crystal; symmetry; system; functional; remark; result; lab value
HgCdS2; R3m; -; HSE06@PBE; -; calculated band-gap energy 1.1 eV; -
Sr3CaO4; Pm-3m; -; LC-ωPBE; -; calculated minimum direct band gap 10.29 eV; -
SbNO2F6; Cmmm; -; r2SCAN+D3(BJ); doubtful; conduction-band effective mass 7.16 mₑ; -
Lu3O; P63/mcm; -; PET-OMat-S (machine-learned potential); -; V/N 22 Å^3/atom; -
ReWCr10; P-1; +3% biaxial strain in the (001) plane; hybrid DFT (HSE06); -; V/N 12 Å^3/atom; -
C10H6Tl2F4N4; C2/m; at 1 GPa; rVV10; -; softest optical mode frequency at q = 0 (negative if unstable) 14.76 1/cm; -
V2Se3Te; R3m; -; PBEsol+SOC; -; magnetic moment 0.3 μ_B/atom; -
CuNi6Ge; P-6m2; +2% uniaxial strain along [1-100]; DFT-PBEsol; -; mean transverse strain ε_trans -0.652 %; -
InAu4Pt; P-6m2; -; DFT-PBEsol; -; E_f 0.0 eV per atom; -
AlCuNi; Imma; -; MACE-MPA-0 (machine-learned potential); -; E_f -0.2 eV per atom; -
C2I4O2Pt2; C2/c; -2.25% biaxial strain in the (001) plane; optB88-vdW; doubtful; conduction-band effective mass 2.41 mₑ; -
CdGeZn2O4; P2/m; -; DFT (r2SCAN); -; "hole eff. mass (directional harmonic avg.) 0.655 mₑ; median optical transition energy 5.386 eV"; -
Co2NiGe2; Pmma; -; DFT-PBEsol; -; calculated band-gap energy 0.0 eV; -
Pt3Fe5; I4/mmm; on the lattice of Fe5Co3; BLYP; -; "average DOS within approximately ±0.2 eV of the Fermi level 1.392 states/eV per atom; electron spin polarization in an energy window around E_F -44.99 %; largest atomic spin magnetic moment 2.439 Bohr magnetons"; -
hexagonal Mn3Ge; P63/mmc; +1.5% uniaxial strain along [0001], other dimensions held; LAK; -; "average DOS within approximately ±0.2 eV of the Fermi level 0.682 states/eV per atom; electron spin polarization in an energy window around E_F -42.60 %; largest atomic spin magnetic moment 3.668 Bohr magnetons"; unstrained Mn3Ge (hexagonal, breathing kagome, P63/mmc): ordered moment 2.2 μB (for Mn, 10 K, polarized neutron diffraction)
Zn4Hg4SeSTe6; P1; +2.4% biaxial strain in the (001) plane; PET-OMat-S (machine-learned potential); -; "E(ε) − E(0) 7.245 meV atom⁻¹; mean in-plane stress (negative in compression) 1.566 GPa"; -